Calculated properties

compound, symmetry, system, theory, remark, result, expt.
LuGa3 (111) surface, "Pm-3m, No. 221", d_slab = 4.8 Å, r2SCAN meta-GGA, doubtful, density of states within about 0.2 eV of the Fermi level 0.452 states/eV per atom, -
ordered GeS0.5Se0.5, "Pmn21, No. 31", "neutral Se_S (site 1 of 2), cell size N_atoms = 32", rev-vdW-DF2, -, mean outward shift of the defect site's first shell of neighbours 0.084 Å; largest shift of a host atom 0.088 Å, -
orthorhombic platinum silicide, "Pnma, No. 62", -, SevenNet-l3i5 (machine-learned potential), -, energy of formation -0.7 eV/atom, formation enthalpy = -120 kJ/mol (298.15 K)
TiCrC2 (11-20) surface, "R-3m, No. 166", d_slab = 8.8 Å, BLYP, doubtful: it includes the strain energy of another functional's geometry, surface energy 2.1 J/m2, -